Formula  Symmetry  Case  experimental value  Theory  Remark  Result
LiAlF4  -  slab model of the (110) surface, about 9 Å thick, with Br for the outermost F  -  PBE  -  valence band maximum below the vacuum level 7.34 eV
MgGeO3  C2/m  (100) face, 12.4 Å film  -  MACE-MPA-0+D3(BJ) (machine-learned potential)  -  surface energy 0.59 J/m²
PbMgSeTe  R3m  (11-20) face, 6.4 Å film  -  r²SCAN  -  valence band maximum below the vacuum level 4.82 eV
Sn2Ge2P2IBr  -  free-standing 2D crystal  -  r²SCAN  doubtful  CBM depth below vacuum 4.22 eV
ordered Hf0.5Ti0.5Si  Pmn21  (100) face, 3.7 Å film  -  PET-OMat-S (machine-learned potential)  -  surface energy 1.89 J/m²
chalcopyrite ZnSiAs2  -  (110) face, 4.0 Å film  -  PBEsol  -  average nearest-neighbour interatomic distance 2.316 Å; distance between the top and bottom atomic planes of the slab 2.932 Å; min. internuclear distance 2.285 Å
Hf3W3C5  Cm  -  -  PBEsol  -  ΔEf -0.55 eV atom⁻¹
InGaSSe  R3m  sheet, 4 layers  -  PBE+D3  -  theoretical smallest direct gap 0.434 eV
Pb5Se3Te2  C2/m  (100) surface, 6.4 Å film  -  vdW-DF  doubtful: it includes the strain energy of another functional's geometry  surface energy 0.46 J/m²
Ag3PS4  Pmn21  (100) face, 15.1 Å film  -  r²SCAN  -  surface energy 0.32 J/m²
ordered AlAs0.5Sb0.5  P3m1  neutral As on the Al site (As_Al) (site 6 of 6), 48-atom cell, from the pure elements  -  MACE-MPA-0 (machine-learned potential)  -  ΔEf 1.17 eV
ordered Cd0.5Zn0.5Se  R3m  (11-20) face, 8.4 Å film  -  LDA  doubtful: it includes the strain energy of another functional's geometry  surface energy 0.41 J/m²
BaSnF4  P4/nmm  -  -  PBE+D3(BJ)  -  V/N 17.5 Å3/atom
Si2GeC  P-4m2  -  -  GFN1-xTB (tight binding)  -  density of states N(E) averaged over approximately EF ± 0.4 eV 0.111 states/eV per atom; polycrystalline shear modulus in the Voigt-Reuss-Hill approximation 65.79 GPa; Young's modulus E in the Hill approximation 167.9 GPa; isotropic Poisson ratio (VRH) 0.276; vL (polycrystal) 7.706 km s⁻¹; aggregate shear-wave velocity VS 4.284 km s⁻¹
ordered CoGe0.5Si0.5  P21  (001) face, 9.0 Å film  -  LDA  doubtful: it includes the strain energy of another functional's geometry  surface energy 2.36 J/m²
Co4Cu3Ag  P-6m2  -  -  WC  doubtful: it includes the strain energy of another functional's geometry  alloy formation enthalpy from the P-6m2 parent compounds CoAg and CoCu 25.66 meV/atom
trigonal Te  -  -  -  r2SCAN+D3(BJ)  -  theoretical HOMO-LUMO gap 0.127 eV
MoPtNi  Imm2  neutral Pt on the Ni site (Pt_Ni), 27-atom cell  -  PBEsol  -  average outward breathing displacement of the defect's nearest neighbours 0.028 Å; maximum displacement of a host atom from its unrelaxed position 0.047 Å
cubic GaP  -  (110) face, 7.8 Å film  ionisation energy 6.01 eV ((110) face)  PBE0@PBE  -  valence band maximum below the vacuum level 6.16 eV
HfTiGe2O8  I-4m2  -  -  MS2  doubtful: it includes the strain energy of another functional's geometry  ΔEf -2.59 eV atom⁻¹
Co2ZrSi2  I4/mmm  Ni replacing Co (Ni_Co), 1 in 10  -  PBEsol  -  density of states N(E) averaged over approximately EF ± 0.4 eV 0.593 states/eV per atom
Hg2ZnTe3  Imm2  (010) face, 6.9 Å film  -  HSEsol  -  CBM depth below vacuum 3.87 eV
9R Li  R-3m  -  -  LAK  -  density of states N(E) averaged over approximately EF ± 0.4 eV 0.394 states/eV per atom
CdZnGe2O6  R3  neutral missing Zn atom (V_Zn), 40-atom cell  -  SCAN  -  total magnetization of the cell 2 Bohr magnetons; maximum local spin moment 0.099 Bohr magnetons
bromellite (BeO)  -  (10-10) face, 9.3 Å film  BeO (P63mc): electron affinity 1.5 eV  HSE06@PBE  -  CBM depth below vacuum 1.10 eV
InGa3N2As2  Amm2  neutral Ga vacancy (site 1 of 2), 32-atom cell, from the pure elements  -  PET-OMat-S (machine-learned potential)  -  ΔEf 1.20 eV
RuIr6  C2/m  neutral missing Ir atom (V_Ir) (next to 10 Ir and 2 Ru), 28-atom cell  -  PBEsol  -  average outward breathing displacement of the defect's nearest neighbours -0.024 Å; maximum displacement of a host atom from its unrelaxed position 0.038 Å
GaAlSbAs  R3m  -  -  mBJ  -  theoretical widest band gap in the vicinity of the Fermi level 1.075 eV; theoretical HOMO-LUMO gap 1.075 eV
CoFe  Imma  (001) surface, 11.9 Å film  -  PBE  doubtful: it includes the strain energy of another functional's geometry  surface energy 2.48 J/m²
Cd5HgSe3Te3  Cm  -  -  Stillinger-Weber (force field)  -  lowest ω_opt(Γ) (< 0 if imaginary) 57.26 cm⁻¹
GaAl5P6  C222  neutral P self-interstitial (P_i), 24-atom cell  -  r2SCAN+D3(BJ)  doubtful  theoretical widest band gap in the vicinity of the Fermi level 0.202 eV
C15 ZrV2  Fd-3m  Mo substituting for Zr, 1 in 8  -  SCAN  doubtful  density of states N(E) averaged over approximately EF ± 0.4 eV 1.579 states/eV per atom